Computed values

compound, space group, system, functional, remark, result, experiment
orthorhombic ScGaAl2O6, "Pna21, #33", -, "G₀W₀@r2SCAN, before the exciton", -, theoretical G0W0 band gap without excitonic effects 7.00 eV, -
rhombohedral Na3Mg3Hf7TaN14, "R3, #146", -, DFT (PBEsol), -, net magnetization 0.00 μB/atom, -
cubic FeBe3, "Pm-3m, #221", -, r2SCAN meta-GGA, -, largest site-resolved magnetic moment 1.85 μB; saturation magnetic polarisation J_s 0.59 T; magnitude of the spin polarization at the Fermi level 57 %; energy gain of the FM state over the most stable alternative spin configuration 184 meV per magnetic atom, -
rhombohedral CuMn3CrO8, "R3m, #160", -, r2SCAN+U, -, mass density 4.87 g/cm3; energy relative to competing phases 36 meV per atom, -
tetragonal Mn2CoGa, "P42/mnm, #136", -, r2SCAN meta-GGA, -, atomic volume 13.1 A^3/atom, -
monoclinic TlFeO(CO3), "P21/c, #14", -, r2SCAN+U, -, formation energy from the elements -1.46 eV per atom, -
monoclinic Ca3Fe4Cu2As6, "C2/m, #12", -, r2SCAN meta-GGA, -, formation energy from the elements -0.56 eV per atom, -
MnAuGa, P63/mmc, -, r2SCAN meta-GGA, -, shear modulus μ 38 GPa; elastic modulus 101 GPa, -
tetragonal Zr2OSe3, "P4/nmm, #129", -, r2SCAN+rVV10, -, mass density 6.39 g/cm3; energy relative to competing phases 177 meV per atom; cohesive energy (E_coh) 5.77 eV per atom; density of states at the Fermi level 0.16 per eV per atom, -
orthorhombic Ca3RhBi3, "Immm, #71", -, r2SCAN+rVV10, the magnetic order is undecided, largest site-resolved magnetic moment 0.48 μB; saturation magnetic polarisation J_s 0.03 T; magnitude of the spin polarization at the Fermi level 17 %; energy gain of the FM state over the most stable alternative spin configuration 0.0 meV per magnetic atom, -
monoclinic CsBeVS3, "P21/m, #11", -, r2SCAN meta-GGA, -, formation energy from the elements -1.26 eV per atom, -
BaV6O16, P-1, -, r2SCAN+U, -, formation energy from the elements -2.43 eV per atom, -
tetragonal SrCdAlF7, "P4mm, #99", -, r2SCAN meta-GGA, -, formation energy from the elements -3.46 eV per atom, -
orthorhombic W4MnSi2, "Immm, #71", -, r2SCAN meta-GGA, -, mass density 13.28 g/cm3; energy relative to competing phases 161 meV per atom; cohesive energy (E_coh) 6.37 eV per atom; density of states at the Fermi level 0.35 per eV per atom, -
orthorhombic MnCo2Al8, "Cmmm, #65", -, r2SCAN meta-GGA, -, largest site-resolved magnetic moment 2.68 μB; saturation magnetic polarisation J_s 0.19 T; magnitude of the spin polarization at the Fermi level 10 %; energy gain of the FM state over the most stable alternative spin configuration 7 meV per magnetic atom, -
triclinic NaMoRe2O6, "P-1, #2", -, r2SCAN meta-GGA, -, theoretical electronic band gap 0.60 eV, -
Li4C3, C2/m, -, r2SCAN meta-GGA, -, mass density 1.55 g/cm3; energy relative to competing phases -34 meV per atom; cohesive energy (E_coh) 4.27 eV per atom, -
monoclinic InSe, "C2/m, #12", -, r2SCAN+rVV10, -, shear modulus μ 14 GPa; elastic modulus 36 GPa, -
HfSiO4, I41/amd, -, PBE0, -, atomic volume 10.8 A^3/atom, volume = 10.73 Å³/atom (diffraction)
Ti2V5Ga, Fm-3m, -, r2SCAN meta-GGA, the magnetic order is undecided, largest site-resolved magnetic moment 1.60 μB; saturation magnetic polarisation J_s 0.13 T; magnitude of the spin polarization at the Fermi level 28 %, -
orthorhombic KBa2Mn2As3, "Cmcm, #63", -, HSE06 hybrid DFT, -, theoretical direct band gap 1.27 eV, -
monoclinic Rb3Fe2GaO6, "P21, #4", -, r2SCAN meta-GGA, -, mass density 4.39 g/cm3; energy relative to competing phases 14 meV per atom; cohesive energy (E_coh) 4.47 eV per atom, -
millerite (NiS), -, (11-20) face, r2SCAN meta-GGA, -, surface energy per unit area 0.69 J/m^2, -
monoclinic Al7O2F17, "Cc, #9", -, GW (G₀W₀@r2SCAN), -, theoretical electronic band gap 8.97 eV, -
Co4Pd, C2/c, -, r2SCAN+rVV10, -, formation energy from the elements 0.07 eV per atom, -
orthorhombic CuSiO3, "Pnma, #62", -, r2SCAN meta-GGA, -, formation energy from the elements -2.01 eV per atom, -
orthorhombic Mn2Fe3, "Cmme, #67", -, r2SCAN meta-GGA, -, shear modulus μ 56 GPa; elastic modulus 141 GPa, -
hexagonal Ti4IrN3, "P63/mmc, #194", -, r2SCAN meta-GGA, -, net magnetization 0.00 μB/atom, -
Bi2Fe3O7, P21, (101) surface, r2SCAN+rVV10, -, VBM depth below vacuum 4.31 eV, -
orthorhombic CuGeO3, "Pnma, #62", -, r2SCANh, -, formation energy from the elements -1.31 eV per atom, -
tetragonal YMnNiSi2, "P4/nmm, #129", -, r2SCAN meta-GGA, -, theoretical electronic band gap 0.00 eV, -
monoclinic Hf6Ge, "C2/m, #12", -, r2SCAN meta-GGA, -, formation energy from the elements -0.25 eV per atom, -